{"formula": "orthorhombic TiHfZr2", "sg": "Cmmm, #65", "xc": "HSE12s", "D(E) averaged from about 0.2 eV below to about 0.2 eV above E_F [states/eV per atom]": 1.204, "mean Fermi velocity ⟨v_F⟩ [10⁵ m/s]": 4.513}
{"formula": "orthorhombic Mg2HgZnTe4", "sg": "Pmm2, #25", "xc": "PET-OMAD-S (machine-learned potential)", "formation energy [eV/atom]": -0.53}
{"formula": "cubic RbCsO", "sg": "F-43m, #216", "xc": "SevenNet-0 (machine-learned potential)", "minimum optical phonon frequency ω_min at the Γ point (imaginary modes negative) [cm⁻¹]": 83.42}
{"formula": "Li4HgN2", "sg": "R-3m", "xc": "r2SCAN", "calculated direct gap E_g,dir [eV]": 1.630}
{"formula": "cubic Sc6Sn2C", "sg": "Fm-3m, #225", "case": "with the lattice vectors of Sc6Sn2O", "xc": "PBEsol", "ρ(300 K) [μΩ cm]": 42.5}
{"formula": "orthorhombic Ba4SeTe3", "sg": "Pmmm, #47", "xc": "PBEsol", "remark": "without LO-TO splitting", "maximum zone-center phonon frequency (no LO-TO splitting) [cm⁻¹]": 121}
{"formula": "triclinic Ba2Sr2Ti2Se5S3", "sg": "P1, #1", "xc": "DD-RSH-CAM", "calculated band gap [eV]": 3.55}
{"formula": "monoclinic BiSBr", "sg": "P21/m, #11", "xc": "GW (G₀W₀@PBE)", "calculated direct gap E_g,dir [eV]": 2.696, "observed": "BiSBr (Pnma): smallest direct gap 2.25 eV (nanostructure, optical absorption)"}
{"formula": "cubic ScCu5", "sg": "F-43m, #216", "xc": "PBEsol", "average volume per atom [Å³ per atom]": 13.0}
{"formula": "rhombohedral TiNbCuAl3", "sg": "R3m, #160", "xc": "PET-OMAD-S (machine-learned potential)", "incompressibility [GPa]": 129}
{"formula": "BaCaAu2Ag2", "sg": "P-3m1", "xc": "r2SCAN", "D(E) averaged from about 0.2 eV below to about 0.2 eV above E_F [states/eV per atom]": 0.290}
{"formula": "tetragonal RbLiZnSe2", "sg": "I-4m2, #119", "xc": "PBEsol", "long-wavelength index of refraction (isotropic average)": 2.296}
{"formula": "MgZn4S5", "sg": "I-4", "xc": "r²SCAN+D4", "mean high-frequency relative permittivity": 5.042, "long-wavelength index of refraction (isotropic average)": 2.245, "birefringence (n_e − n_o)": -0.001}
{"formula": "orthorhombic LiTiNO", "sg": "Pmmn, #59", "xc": "r2SCAN", "remark": "doubtful", "effective mass of electrons [m₀]": 0.91}
{"formula": "trigonal MgIr2Sn2", "sg": "P-3m1, #164", "case": "(11-20) in-plane biaxial strain of +1.5%", "xc": "PET-OMat-S (machine-learned potential)", "energy difference ΔE with respect to the unstrained lattice [meV per atom]": 5.338, "mean in-plane normal stress in the tension-positive convention [GPa]": 2.864}
{"formula": "tetragonal Ba2MgF6", "sg": "I4/mmm, #139", "xc": "HISS", "calculated direct gap E_g,dir [eV]": 10.03}
{"formula": "hexagonal AlB2", "sg": "P6/mmm, #191", "case": "uniaxially strained by +0.5% along [0001]", "xc": "PBEsol", "D(E) averaged from about 0.2 eV below to about 0.2 eV above E_F [states/eV per atom]": 0.125, "energy difference ΔE with respect to the unstrained lattice [meV per atom]": 0.321, "uniaxial stress (tension positive) [GPa]": 2.199}
{"formula": "MgAgAs-type ScAuSn", "case": "uniaxially strained by -1% along [001]", "xc": "HSEsol", "calculated band gap [eV]": 0.25}
{"formula": "rhombohedral SrCaRh3Mg", "sg": "R3m, #160", "xc": "BEEF-vdW", "ΔH_mix relative to Ca2Rh3Mg (R-3m) and Sr2Rh3Mg (R-3m) [meV per atom]": 7.398}
{"formula": "monoclinic BaCaS4", "sg": "P2/c, #13", "xc": "HSE06", "calculated band gap [eV]": 2.82}
{"formula": "rhombohedral Ru2O3", "sg": "R-3c, #167", "xc": "HSE06", "remark": "doubtful: it includes the strain energy of another functional's geometry", "formation energy [eV/atom]": -0.89}
{"formula": "tetragonal Nb5Ru", "sg": "P4/mmm, #123", "case": "uniaxially strained by -0.8% along [100]", "xc": "r2SCAN", "c [Å]": 9.852, "ρ [g cm⁻³]": 9.121, "mean NN distance [Å]": 2.802, "shortest center-to-vertex distance in the Nb coordination polyhedron [Å]": 2.774, "maximum first-shell bond length around niobium [Å]": 3.355, "mean strain normal to the load axis [%]": 0.293}
{"formula": "tetragonal FrNaHgS2", "sg": "I-4m2, #119", "xc": "PBEsol", "hole effective mass m_h* harmonically averaged over directions [m₀]": 0.395, "G_VRH [GPa]": 13.55, "E_VRH [GPa]": 34.32, "elastic constant C11 [GPa]": 54.15, "elastic constant C12 [GPa]": 13.44}
{"formula": "tetragonal Zr2TiCu", "sg": "P4/mmm, #123", "xc": "r2SCAN", "minimum optical phonon frequency ω_min at the Γ point (imaginary modes negative) [cm⁻¹]": 112.6}